Calculated properties

With rev-vdW-DF2, we obtain for CuSiTe3 [P-31m, #162] a net magnetization of 0.00 μB per atom.

With r²SCAN, we obtain for ScSi2 [Cmcm, #63] a mean atomic volume of 16.8 Å³/atom. Measurements on ScSi2 (P6/mmm) find a volume of 15.02 Å³/atom (diffraction).

Calculations on K2ZnSnSe4 [I-42m, #121] with r²SCAN yield a density of 4.36 g/cm3 and an energy above the convex hull of competing phases of -1 meV/atom.

Calculations on DyGaSn [P63/mmc, #194] with r²SCAN (remark: 4f moments left out) yield a net magnetization of 0.00 μB per atom.

Calculations on Co2Ni6Zn [Immm, #71] with phonons alone in PBEsol, with the spins held in order, at 300 K yield a phonon-limited electrical resistivity at 300 K of 3.08 uOhm cm and an electronic mean free path ℓ (300 K, phonon scattering only) of 47.8 nm.

With r²SCAN, we obtain for r-BS a density of 2.46 g/cm3 and an E_coh of 5.05 eV/atom.

Calculations on the (001) Hf2CN surface [P4/mmm, #123] with r²SCAN yield a surface formation energy of 1.81 J m-2.

With r²SCAN+rVV10, we obtain for 2H-WS2 (temperature: 300) a c-axis κ_lat at 300 K from first-principles Boltzmann transport (r²SCAN) of 3.90 W m-1 K-1. As measured, it has a thermal conductivity of 1.7 W/(m K) (along c, 295 K).